Computed values

1. HfZr5N6 (Pmmm), +5.4% shear strain between [010] and [100]: DFT (PBEsol) density of electronic states g(E) within roughly 0.4 eV on either side of the Fermi level 0.310 states/eV per atom, E_strain 13.70 meV/atom, shear stress 6.779 GPa
2. ZrLaNO2 (Pmma), pressurized to 5 GPa: DFT (PBEsol) cell volume per atom 14 Å³/atom
3. tetragonal WSi2 (I4/mmm), +2% uniaxial strain along [001], other dimensions held: DFT (r2SCAN) density of electronic states g(E) within roughly 0.2 eV on either side of the Fermi level 0.077 states/eV per atom
4. Al8C3N4 (R-3m): DFT (PBEsol) cell volume per atom 11 Å³/atom; vs lab value: volume 10.93 Å³/atom (diffraction)